Simulation summary

trigonal PdCu2Te6 (space group P-31m), +0.5% biaxial strain in the (0001) plane / MACE-MPA-0 (machine-learned potential) / mean atomic volume: 24 Å^3/atom
Lu3O (space group P63/mcm) / PBEsol / mean atomic volume: 21 Å^3/atom
rhombohedral aluminum (Al) (space group R-3m), at 5 GPa / r2SCAN / mean atomic volume: 15 Å^3/atom; vs lab value: Al (Fm-3m) at ambient pressure: volume = 16.60 Å³/atom (diffraction)
La4GeP2Se (space group Cmmm) / r2SCAN / mean atomic volume: 29 Å^3/atom
tetragonal Mg3Co4Ga (space group P4/mmm) / MACE-MPA-0 (machine-learned potential) / mean atomic volume: 14 Å^3/atom
tetragonal Cu2HgSiS4 (space group I-42m) / r2SCAN / mean atomic volume: 19 Å^3/atom
tetragonal ZrPt2Si3 (space group I4/mmm) / PBEsol / mean atomic volume: 16 Å^3/atom
orthorhombic Nb5Ir (space group Cmmm), at 12 GPa / r2SCAN / mean atomic volume: 16 Å^3/atom
tetragonal Ba3ZnP2O (space group P4/mmm) / SevenNet-l3i5 (machine-learned potential) / mean atomic volume: 31 Å^3/atom
cubic Ni3GaC (space group Pm-3m) / r2SCAN+rVV10 / mean atomic volume: 10 Å^3/atom
monoclinic barium metatantalate (BaTa2O6) (space group C2/m) / r2SCAN / mean atomic volume: 16 Å^3/atom
trigonal Cu7Si2 (space group P-3m1), at 12 GPa / r2SCAN / mean atomic volume: 11 Å^3/atom